Calculated properties

Task: estimate the DFT (r2SCAN) result for C incorporated on the S sublattice (C(S)) in TiS (No. 187) (1 in 27).
Answer: DOS near EF (about ±0.4 eV) 0.401 states/eV per atom

Task: estimate the N12 result for a neutral O interstitial in La3Zn2Sn2 (Immm) (35-atom cell, from the pure elements) (remark: doubtful: it includes the strain energy of another functional's geometry).
Answer: formation energy -4.61 eV

Q: What does DFT (PBEsol) give for N incorporated on the O sublattice (N(O)) in La2Y2Ge2O (No. 139) (1 in 5) (remark: doubtful: the average over energy may be far from the value at the Fermi level itself, and can even change the other way)?
A: The DOS near EF (about ±0.4 eV) is 0.731 states/eV per atom.

Task: estimate the DFT (r2SCAN) result for BaZnO2 (No. 63).
Answer: average volume per atom 15.5 Å^3/atom
Experimentally, BaZnO2 (P3121) has a volume of 16.84 Å³/atom (diffraction).

Task: estimate the DFT (PBEsol) result for the (11-20) surface of Ba2PtAl (R3m) (4.4 Å film).
Answer: E_vac − EF 2.52 eV

Q: What does DFT (PBEsol) give for Fe incorporated on the Co sublattice (Fe(Co)) in Ca2CoNiN2 (No. 47) (1 in 4) (remark: doubtful)?
A: The DOS near EF (about ±0.4 eV) is 0.514 states/eV per atom, the DOS spin polarization near EF is 0.22 %, the total spin moment per cell is 0.783 μ_B and the maximum site-projected spin moment is 1.728 μ_B.

Q: What does r2SCAN+D3(BJ)-ATM+SOC give for a 2D slab of Mo2ReS5Te (No. 8) (1 layer) (remark: doubtful: it includes the strain energy of another functional's geometry)?
A: The E_form is -0.66 eV atom⁻¹.

Q: What does PET-OMat-S (machine-learned potential) give for Ag substituting for Ti in C54 TiSi2 (Fddd) (1 in 12)?
A: The energy of substitution is 3.55 eV.